DFT results

compound	symmetry	functional	remark	electronic thermal conductivity by Wiedemann Franz at 300 K [W/(m K)]	bulk over shear modulus	longitudinal sound speed [km/s]	transverse sound speed [km/s]	mean sound speed [km/s]	Debye temperature [K]	minimum lattice thermal conductivity [W/(m K)]	experimental value
As1 C2 Hf4 Se1	P6̄m2	r2SCAN	metallic, and in good metals electrons carry most of the heat	27	1.45	5.36	3.21	3.55	421	1.0	-
Ba1 P2 Rh2	I4/mmm	r2SCAN	metallic, and in good metals electrons carry most of the heat	20	1.90	4.87	2.71	3.01	331	0.78	Debye temperature 268 K (polycrystal, calorimetric, T^3 term of the specific heat)
Cu2 Pt1 Sc1	I4/mmm	r2SCAN	metallic, and in good metals electrons carry most of the heat	73	2.94	4.57	2.21	2.48	304	0.84	-
TaN	P-62m	r2SCAN	metallic, and in good metals electrons carry most of the heat	64	1.64	6.45	3.74	4.15	550	1.5	-